SCAN+rVV10 gives Cd6S2Se3Te [Cm] (+1.6% biaxial strain in the (001) plane) a calculated lowest direct bandgap of 0.679 eV.

r2SCAN+D3(BJ) gives C14H4S12 [P-1] (at 4 GPa) (remark: doubtful: the cell isn't fully relaxed) a V/N of 12.8 A^3/atom. When C14H4S12 (P-1) at ambient pressure is measured, the volume is 15.67 Å³/atom (292 K, diffraction).

HSE06+D3(BJ) predicts that Mo2ReSnS8 [Amm2] (remark: doubtful: it includes the strain energy of another functional's geometry) has a formation enthalpy of -0.52 eV atom⁻¹.

r2SCAN predicts that UZn2P2O10 [C2/m] (remark: without LO-TO splitting) has a highest optical phonon frequency at Γ of 1103 cm^-1.

PBEsol gives VMnFeZn [F-43m] (remark: doubtful) a mass density of 8.145 g cm⁻³, a ⟨dNN⟩ of 2.468 Å, a unit cell dimension a of 5.700 Å and an average distance from the Zn site to its 8 nearest neighbors of 2.468 Å.

mBEEF gives MoAl4 [I4/m] a calculated bandgap of 0.00 eV.

HSE06+D3(BJ) predicts that SO3 (sulfuric anhydride) [P21/c] (+1% uniaxial strain along [001]) has a calculated bandgap of 7.52 eV.

SevenNet-0+D3(BJ) (machine-learned potential) predicts that Hf3ZrO8 [Pm] has a V/N of 10.0 A^3/atom.

PBEsol gives Ru5NiSi6 [C2/m] a V/N of 12.2 A^3/atom.

evGW0@r2SCAN predicts that CaSe (calcium selenide) [P63/mmc] has a calculated bandgap of 3.45 eV. In the lab, CaSe (NaCl structure, Fm-3m) shows a band gap of 3.85 eV (2 K, indirect, X-Gamma).

MACE-MPA-0 (machine-learned potential) gives SrTeO3 (strontium tellurite) [P21/c] a V/N of 18.1 A^3/atom. When SrTeO3 (C2) is measured, the volume is 17.89 Å³/atom (295 K, diffraction).

PET-OMat-S+D3(BJ) (machine-learned potential) predicts that GeGaBiSe [P3m1] (remark: without LO-TO splitting) has a highest optical phonon frequency at Γ of 275 cm^-1.